Calculated properties

Al2HgAgSbTe3 (space group Pmm2) / r²SCAN / volume: 31.5 Å³ per atom
Sb8O8BrCl3F4 (space group Pm) / r2SCAN+rVV10 / volume: 21.4 Å³ per atom
Nb2TiS6 (space group P-3m1) / vdW-DF3-opt2 / volume: 18.6 Å³ per atom
Ni8Ca3LiO16 (space group Pm) / r²SCAN / volume: 9.4 Å³ per atom
Li7Si2B18 (space group Amm2) / r²SCAN / volume: 9.4 Å³ per atom
ScOF (space group P21/m) / r²SCAN / volume: 11.4 Å³ per atom; vs observed: ScOF (P21/c): volume 11.46 Å³/atom (diffraction)
AlGaZnGeN4 (space group Pc) / HSE06 / volume: 11.1 Å³ per atom
InSiAs (space group Imm2) / r2SCAN+rVV10 / volume: 25.1 Å³ per atom
La2Mn2O7 (space group Fd-3m) / r2SCAN+U / volume: 12.4 Å³ per atom
PbSnSe2 (space group R3m) / HSE06 / volume: 28.7 Å³ per atom
corundum-type lutetium sulfide / r2SCAN+rVV10 / volume: 23.4 Å³ per atom
BiAl3Ga2Sb3As (space group P1) / r²SCAN / volume: 28.3 Å³ per atom
samarium tantalate (space group P2/c) / r²SCAN / volume: 12.8 Å³ per atom
Ag3Pd2Hf (space group P4/nmm) / r²SCAN / volume: 16.8 Å³ per atom
Sn17Te7S24Cl20 (space group P1) / r2SCAN+rVV10 / volume: 28.1 Å³ per atom
NiBa2TeO6 (space group R-3m) / r2SCAN+U / volume: 14.0 Å³ per atom; vs observed: volume 13.87 Å³/atom (diffraction)
ZrTa3NbN6 (space group P6322) / r²SCAN / volume: 11.3 Å³ per atom
Al3Ga2CuMo2 (space group P-4m2) / revTPSS / volume: 14.2 Å³ per atom
potassium oxide (space group P-3m1) / HSE06+D3 / volume: 21.6 Å³ per atom; vs observed: K2O (Fm-3m): volume 22.22 Å³/atom (diffraction)
molybdenum diboride (space group R-3m) / r²SCAN / volume: 9.0 Å³ per atom; vs observed: MoB2 (P6/mmm): volume 8.14 Å³/atom (diffraction)
Hf5Si3B (space group P63/mcm) / PBEsol / volume: 16.4 Å³ per atom
ZnMnSe2 (space group P-4m2) / HSE06 / volume: 24.5 Å³ per atom
CsHf6O2C3N6F15 (space group P3m1) / r²SCAN / volume: 16.0 Å³ per atom
SrBa2TeO6 (space group R-3) / HSE06 / volume: 15.8 Å³ per atom